First-principles data

orthorhombic MgCd2S2Se (space group Imm2, no. 44), (100) surface plane, 10.4 Å film by HISS -> calculated E_g^dir 3.282 eV
tetragonal Pb3Sn2SeTe4 (space group I4/mmm, no. 139), (100) surface plane, 4.5 Å film by DFT-PBEsol -> calculated E_g^dir 0.964 eV
rhombohedral MgTe (space group R-3m, no. 166) by HSE06+D3 -> calculated E_g^dir 3.013 eV; vs lab value: MgTe (F-43m): band gap 3.6 eV
monoclinic Sn2GeSi (space group Pm, no. 6), (010) surface plane, 6.4 Å film, hydrogen-capped by DFT-r2SCAN -> calculated E_g^dir 2.224 eV
Sc2Zr2O7 (space group C2/m), (010) surface, 4.4 Å film by DFT-HSE06 -> calculated E_g^dir 5.098 eV
rhombohedral Mg2Zn3Se2Te3 (space group R3m, no. 160), (11-20) surface plane, 6.4 Å film by DFT-PBEsol -> calculated E_g^dir 1.929 eV
tetragonal RbK2NbO4 (space group I-42m, no. 121), (100) surface plane, 8.9 Å film by HISS -> calculated E_g^dir 4.521 eV
orthorhombic PbHg4Se5 (space group Imm2, no. 44), (100) surface plane, 4.4 Å film by DFT-HSE06 -> calculated E_g^dir 2.379 eV
Ge2STe (space group P21/m), (110) surface, 16.4 Å film by DFT (LDA) -> calculated E_g^dir 0.627 eV
KIrSe2 (space group R-3m), (11-20) surface, 11.6 Å film by DFT-PBEsol -> calculated E_g^dir 0.332 eV
CdTe (space group Pmmn), (100) surface, 11.5 Å film by HSEsol+SOC -> calculated E_g^dir 1.880 eV; vs lab value: bulk CdTe (F-43m): band gap 1.56 eV (0 K)
MgZnS2 (space group I-42d), (110) surface, 7.8 Å film by HISS -> calculated E_g^dir 4.556 eV
monoclinic Bi2Sb2STe5 (space group P2/m, no. 10), 2D slab, 2 layers by HSE06+D3 -> calculated E_g^dir 0.861 eV, direction-averaged hole mass m_h (harmonic mean) 0.564 m0
monoclinic Zn4SSe3 (space group Cm, no. 8), (010) surface plane, 9.8 Å film by DFT-HSE06 -> calculated E_g^dir 2.943 eV
SnPt2O6 (space group C2/m) by HISS+SOC -> calculated E_g^dir 4.540 eV, direction-averaged hole mass m_h (harmonic mean) 2.449 m0
monoclinic SnTe5 (space group P2/m, no. 10), (100) surface plane, 5.5 Å film by DFT (LDA) (remark: doubtful: the gap is so narrow that the bands may be crossed or inverted) -> calculated E_g^dir 0.427 eV
SrPS4 (space group P-1), (110) surface, 10.8 Å film by DFT-PBEsol -> calculated E_g^dir 2.253 eV
orthorhombic Cd3HgSe4 (space group Pmn21, no. 31), (010) surface plane, 14.9 Å film by DFT-HSE06 -> calculated E_g^dir 1.547 eV
tetragonal Cu2CrSe4 (space group I-42m, no. 121), 2D slab, 3 layers by HISS -> calculated E_g^dir 1.295 eV
CsBi2F7 (space group Cmmm), (100) surface, 14.5 Å film by DFT-HSE06 -> calculated E_g^dir 4.818 eV
trigonal Sr2CdO3 (space group P-3m1, no. 164), (11-20) surface plane, 10.6 Å film by DFT-HSE06 -> calculated E_g^dir 2.849 eV
NaPSe3 (space group C2/m), (010) surface, 7.7 Å film by DFT-HSE06 -> calculated E_g^dir 2.234 eV
trigonal RbScGeBr6 (space group P312, no. 149), (11-20) surface plane, 10.5 Å film by DFT-HSE06 -> calculated E_g^dir 3.791 eV
monoclinic Sn2ZrF8 (space group C2/m, no. 12), 2D slab, 2 layers by DFT-HSE06 -> calculated E_g^dir 5.498 eV